Calculated properties

1. Ga₅AlN₆ in Cm, no. 8, +4.5% biaxial strain in the (100) plane, other dimensions held: HSE06@PBE computed electronic band gap 2.40 eV
2. Al5InN6 in P31m: HSE06@PBE computed electronic band gap 4.34 eV
3. MgZnO2 in I41/amd, +1% uniaxial strain along [100], other dimensions held: HSE06@PBE computed electronic band gap 3.74 eV; vs measured: MgZnO2 (alloy, P63mc): band gap = 4.5 eV (film)
4. In2GaAs3 in I-4m2, -0.8% biaxial strain in the (001) plane: HSE computed electronic band gap 0.37 eV
5. SnGeTe₄ in Cmc2₁, no. 36, +1.5% biaxial strain in the (010) plane, other dimensions held: LDA computed electronic band gap 0.00 eV
6. In₈P₃As₅ in Pm, no. 6, +2% biaxial strain in the (001) plane: r²SCAN computed electronic band gap 0.18 eV
7. MoSSe in P6₃mc, no. 186, +1.5% biaxial strain in the (0001) plane: HSE06@PBE computed electronic band gap 1.09 eV; vs measured: MoSSe (P3m1): optical gap = 1.68 eV (film, 1 layer, photoluminescence)
8. RbTe2O6 in Fd-3m: r²SCAN computed electronic band gap 0.00 eV
9. SrPd₂As₂ in P4/mmm, no. 123: PBE+U computed electronic band gap 0.00 eV; vs measured: SrPd2As2 (I4/mmm): band gap = 0 eV (a metal, no gap)
10. ScNbPb₂F₆ in Amm2, no. 38: rVV10 computed electronic band gap 0.00 eV
11. Mn₃Co₂Ni₇ in P2/m, no. 10, +0.8% biaxial strain in the (001) plane: GGA-PBEsol computed electronic band gap 0.00 eV
12. Mo3S4Se2 in P-3m1: GGA-PBEsol computed electronic band gap 0.00 eV